First-principles data

Calculations on Ir2Ca2Ge [Immm] with r2SCAN+rVV10 yield an energy of formation of -0.61 eV per atom.

Calculations on Hg2InSe3Br [P1] with r2SCAN+rVV10 yield an energy of formation of -0.47 eV per atom.

Calculations on rubidium trifluorocadmate [I4/mcm] with r²SCAN yield an energy of formation of -2.71 eV per atom.

Calculations on CaPd2Bi2 [P4/nmm] with r²SCAN yield an energy of formation of -0.54 eV per atom.

With GGA-PBE, we obtain for LuBN2 [R-3m] an energy of formation of -1.34 eV per atom.

Calculations on Be2CuNi2 [I4mm] with r²SCAN yield an energy of formation of -0.30 eV per atom.

Calculations on SnLi5 [P6/mmm] with r²SCAN yield an energy of formation of -0.31 eV per atom.

With r²SCAN, we obtain for CrKSe2 [R-3m] an energy of formation of -1.13 eV per atom.

Calculations on TaTiInO6 [P21/c] with HSE yield an energy of formation of -2.69 eV per atom.

With r²SCAN, we obtain for AlIr3Mg2 [P63/mmc] an energy of formation of -0.51 eV per atom.

Calculations on PtKH2 [P4/mmm] with r²SCAN yield an energy of formation of -0.33 eV per atom.

With r2SCAN+rVV10, we obtain for Mg2P2Se6 [P2] an energy of formation of -0.68 eV per atom.

With r²SCAN, we obtain for ScMgCuAsP [P3m1] an energy of formation of -0.89 eV per atom.

With r²SCAN, we obtain for In2PO2N [Cmc21] an energy of formation of -1.20 eV per atom.

Calculations on SnZrRb2Te4 [C2/c] with r2SCAN+rVV10 yield an energy of formation of -0.94 eV per atom.

With r2SCAN+rVV10, we obtain for zinc(II) chloride [R-3m] an energy of formation of -1.41 eV per atom. When ZnCl2 (Pna21) is measured, the formation enthalpy is -415.1 kJ/mol (at 298 K).

With r2SCAN+rVV10, we obtain for ScZrRe [I4mm] an energy of formation of -0.10 eV per atom.

With r2SCAN+U, we obtain for chromium antimonate [Cmmm] an energy of formation of -1.99 eV per atom.

With r2SCAN+rVV10, we obtain for bismuth thioiodide [Pnma] an energy of formation of -0.47 eV per atom. As measured, it has a formation enthalpy of -116.3 kJ/mol (powder, 298 K, decomposition pressure measurements).

Calculations on Mo3ScB4 [Amm2] with r²SCAN yield an energy of formation of -0.58 eV per atom.

With HSE06+D3, we obtain for ZnNa2S2 [Ibam] an energy of formation of -1.16 eV per atom.

Calculations on BeS2 [Pa-3] with r²SCAN yield an energy of formation of -0.51 eV per atom.

Calculations on SmTlSe2 [R-3m] with r2SCAN+rVV10 yield an energy of formation of -1.59 eV per atom.

With r2SCAN+rVV10, we obtain for In2CdNa [R-3m] an energy of formation of -0.10 eV per atom.

With r2SCAN+rVV10, we obtain for vacancy-ordered double perovskite PdCs2I6 an energy of formation of -0.94 eV per atom.

Calculations on Ga4Li5 [P-3m1] with r²SCAN yield an energy of formation of -0.37 eV per atom.

Calculations on AlHf2N3 [R3m] with r2SCAN+rVV10 yield an energy of formation of -1.65 eV per atom.

Calculations on CeAsN [P4/nmm] with r²SCAN yield an energy of formation of -1.31 eV per atom.

With r²SCAN, we obtain for BiGaTl [P63/mmc] an energy of formation of 0.10 eV per atom.

Calculations on Al7Ga2V3 [I4/mmm] with r²SCAN yield an energy of formation of -0.30 eV per atom.

With r²SCAN, we obtain for AgCsTe [P63/mmc] an energy of formation of -0.79 eV per atom.

Calculations on CrBa2O4F2 [C2] with r2SCAN+rVV10 yield an energy of formation of -3.07 eV per atom.